Calculated properties

We ran optB86b-vdW on triclinic Mg₆S₂Te₃Se (space group P1, No. 1) and found that its calculated VBM–CBM gap is 2.2 eV.
We ran PBEsol on rhombohedral V₂IrC (space group R3m, No. 160) (uniaxial strain ∥ [112̄0]: +1%, transverse dimensions constant) and found that its calculated VBM–CBM gap is 0.0 eV.
When trigonal TaTiSi₂C₄ (space group P3m1, No. 156) is calculated with BLYP, the calculated VBM–CBM gap is 0.0 eV.
When tetragonal AgCd₂InS₄ (space group I4̄2m, No. 121) (at 6 GPa) is calculated with GW (G0W0@HSE06), the calculated VBM–CBM gap is 2.1 eV.
We ran HSE06 on rhombohedral BaCaCuAl (space group R3m, No. 160) and found that its calculated VBM–CBM gap is 0.0 eV.
When In4AlAs5 (space group I-4) (on the lattice of In4AlP5) is calculated with PBEsol+D3, the calculated VBM–CBM gap is 0.6 eV.
When CuAu-ordered InGaP2 (space group P-4m2) (+1% uniaxial strain along [001]) is calculated with HSE06, the calculated VBM–CBM gap is 1.8 eV. Experimentally, unstrained InGaP2 (phase not stated) has a band gap of 1.8 eV.
We ran B3LYP on CdZn3S4 (space group Amm2) (-0.8% biaxial strain in the (001) plane) and found that its calculated VBM–CBM gap is 3.1 eV. When Cd0.25Zn0.75S (alloy, P63mc) is measured, the band gap is 3.2 eV (film, optical absorption).
When monoclinic CsRbAuP (space group P2₁/m, No. 11) is calculated with LDA, the calculated VBM–CBM gap is 0.7 eV.
We ran PBEsol+DMFT on hexagonal Y₃TiB₈ (space group P6/mmm, No. 191) and found that its calculated VBM–CBM gap is 0.0 eV.
When triclinic AgInCl₃Br (space group P1, No. 1) is calculated with GW (G0W0@HSE06), the calculated VBM–CBM gap is 5.2 eV.
We ran TPSSh on FeSi-type RuSi (space group P213) and found that its calculated VBM–CBM gap is 0.6 eV. Experimentally, it has a band gap of 0.26 eV (electrical transport).
We ran rev-vdW-DF2 on tetragonal MgCd₃O₄ (space group I4/mmm, No. 139) and found that its calculated VBM–CBM gap is 0.0 eV.
We ran HSE06 on tetragonal BeHg₃Te₄ (space group I4̄2m, No. 121) and found that its calculated VBM–CBM gap is 0.8 eV.
When cubic MnFeNiGa (space group F4̄3m, No. 216) (at 2.5 GPa) is calculated with HSE06, the calculated VBM–CBM gap is 0.0 eV.
When tetragonal WPtAg (space group P4/nmm, No. 129) ((001)-plane biaxial strain: +2.4%, cell clamped out of plane) is calculated with r2SCAN+D3(BJ)-ATM+SOC, the calculated VBM–CBM gap is 0.0 eV.
We ran DD-RSH-CAM on CaPS2Br (space group C2/m) and found that its calculated VBM–CBM gap is 1.5 eV.
We ran r2SCAN on rhombohedral MnCo₄Ga₃ (space group R3̄m, No. 166) (biaxial ε_∥ = -1.2%, (0001) plane) and found that its calculated VBM–CBM gap is 0.0 eV.
When tetragonal TiRuCoP₂ (space group I4̄m2, No. 119) is calculated with AM05, the calculated VBM–CBM gap is 0.0 eV.
We ran PBEsol on hexagonal Cd₂TaAlB₈ (space group P6/mmm, No. 191) (lattice parameters set to Mg₂TaAlB₈ values) and found that its calculated VBM–CBM gap is 0.0 eV.
When hexagonal diamond silicon (biaxial ε_∥ = -1%, (112̄0) plane) is calculated with CAM-B3LYP, the calculated VBM–CBM gap is 3.5 eV. When unstrained Si (4-layer polytype, P63/mmc) is measured, the band gap is 1.2 eV (optical transmission).
We ran HSE06 on tetragonal Pt₅AlGe (space group P4/mmm, No. 123) and found that its calculated VBM–CBM gap is 0.0 eV.
When trigonal HgCd₃Se₃Te (space group P3m1, No. 156) is calculated with r2SCAN (remark: doubtful: the gap is so narrow that the bands may be crossed or inverted), the calculated VBM–CBM gap is 0.1 eV.
When CaCuPtSi2 (space group I-4m2) (-1.2% biaxial strain in the (001) plane) is calculated with HSEsol, the calculated VBM–CBM gap is 0.0 eV.
When monoclinic LaGaOSeS (space group P2₁/m, No. 11) is calculated with PBEsol, the calculated VBM–CBM gap is 1.6 eV.
We ran HSE03 on tetragonal BaAl₄Ge₂Si (space group P4/mmm, No. 123) and found that its calculated VBM–CBM gap is 0.0 eV.
We ran r2SCAN on rhombohedral HfZrRh₂P₂ (space group R3m, No. 160) and found that its calculated VBM–CBM gap is 1.5 eV.
We ran HSE12 on tetragonal LaAu₄ (space group I4/mmm, No. 139) and found that its calculated VBM–CBM gap is 0.0 eV.
When orthorhombic Hg₂SeTe (space group Pmmn, No. 59) is calculated with sX-LDA, the calculated VBM–CBM gap is 0.0 eV.
We ran r2SCAN on monoclinic Ag₂Au₂SnPbO₄ (space group C2, No. 5) ((001)-plane biaxial strain: +1%, cell clamped out of plane) and found that its calculated VBM–CBM gap is 1.1 eV.
When cubic V₆GaSb (space group Pm3̄, No. 200) is calculated with HSE06, the calculated VBM–CBM gap is 0.0 eV.
When orthorhombic MgMoRh₂ (space group Cmmm, No. 65) is calculated with HSE06, the calculated VBM–CBM gap is 0.0 eV.